According to GGA-PBEsol, CdSc2SeTe3 (P1, No. 1) has a volume of 33.4 Å³/atom.
According to MS-PBEl, GaAl2N3 (P3m1, No. 156) (+2% (0001) biaxial strain) has an energy relative to the unstrained cell of 10.21 meV/atom and a mean in-plane stress, positive in tension of 8.346 GPa.
According to WC, KHg2InSe4 (I222, No. 23) (under +4.5% shear between [100] and [010]) has an energy relative to the unstrained cell of 2.624 meV/atom and a shear stress of 0.621 GPa.
At the r²SCAN level, Au2InAlS2Se2 (P1) shows a volume of 24.6 Å³/atom.
According to optB88-vdW, Mg3Y2Lu (P4/mmm) (remark: doubtful: it includes the strain energy of another functional's geometry) has an energy of formation of -0.07 eV/atom.
At the rev-vdW-DF2 level, BiSnSbTe4 (R3m, No. 160) (remark: doubtful: the gap is so narrow that the bands may be inverted) shows a hole mass (harmonic mean over directions) of 0.062 m_e.
According to HSE, NaGaO2 (R-3m, No. 166) (+3% (0001) biaxial strain) has a volume of 10.7 Å³/atom. In the lab, unstrained NaGaO2 (Pna21) shows a volume of 13.12 Å³/atom (diffraction).
At the r²SCAN level, PbCd3SSe3 (Pmm2, No. 25) shows a lowest optical phonon at the zone centre (negative if imaginary) of 16.58 cm⁻¹, a mean electronic relative permittivity of 6.453 and a long-wavelength refractive index (mean over directions) of 2.540.